Simulation summary

1. HgSnS2 (P4mm): rev-vdW-DF2 formation energy -0.18 eV per atom
2. monoclinic Cr3Se4: MACE-MPA-0 (machine-learned potential) formation energy -0.50 eV per atom
3. tin silicide (SnSi11) (C2): PBE formation energy 0.04 eV per atom
4. HfGeSiN4 (Pm): MACE-MPA-0 (machine-learned potential) formation energy -0.85 eV per atom
5. MnCoPd3Cu3 intermetallic (Pmm2): SevenNet-l3i5 (machine-learned potential) formation energy -0.05 eV per atom
6. ordered In0.5Ga0.5AlO3 (R3): LDA (remark: doubtful: it includes the strain energy of another functional's geometry) formation energy -2.64 eV per atom
7. barium strontium titanium oxide (BaSr2Ti3O9) (Cmmm): PBE formation energy -3.13 eV per atom
8. ordered Mo0.5W0.5CrN (P4mm): PBE formation energy -0.21 eV per atom
9. Ni2YB2C (I4/mmm): LAK (remark: doubtful: it includes the strain energy of another functional's geometry) formation energy -0.47 eV per atom
10. ZnCd2SSe2 (Cm): PBE formation energy -0.65 eV per atom
11. CdRuPBi (R3m): PBE formation energy 0.04 eV per atom
12. titanium tin oxide (TiSnO4) (R-3m): MACE-MPA-0 (machine-learned potential) formation energy -2.23 eV per atom
13. LaPb2TaO6 (C2/m): LAK (remark: doubtful: it includes the strain energy of another functional's geometry) formation energy -2.65 eV per atom
14. YNbPt2 intermetallic (Amm2): SevenNet-0 (machine-learned potential) formation energy -0.86 eV per atom
15. TaIrCoNi (Pmmm): TPSS formation energy -0.43 eV per atom
16. BiAl2PO8 (P222): SevenNet-l3i5+D3(BJ) (machine-learned potential) formation energy -1.75 eV per atom
17. zinc-blende GaP (F-43m): RPBE+D3 formation energy -0.44 eV per atom [measured: formation enthalpy = -102 kJ/mol, or -0.529 eV/atom (cubic)]
18. ZrHfCN (R3m): PET-OMat-S (machine-learned potential) formation energy -1.45 eV per atom
19. tantalum sulfide (Ta2S5) (C2/m): PBE formation energy -0.68 eV per atom
20. γ-Si3N4: r2SCAN (remark: doubtful: it includes the strain energy of another functional's geometry) formation energy -1.16 eV per atom [measured: formation enthalpy = -776 kJ/mol (powder, oxide melt drop solution calorimetry)]
21. Li2Mg4CoAu intermetallic (R-3m): PBEsol formation energy -0.17 eV per atom
22. indium gallium arsenide (In2GaAs3) (P3m1): PET-OMAD-S (machine-learned potential) formation energy -0.21 eV per atom
23. ordered PbS0.5Se0.5 (C2/m): PET-OMat-S (machine-learned potential) formation energy -0.55 eV per atom
24. indium sulfide (InS) (P63/mmc), started as NiAs type: r2SCAN+rVV10 (remark: doubtful: it includes the strain energy of another functional's geometry) formation energy -0.55 eV per atom [measured: InS (Pnnm): formation enthalpy = -33 kcal/mol (298 K)]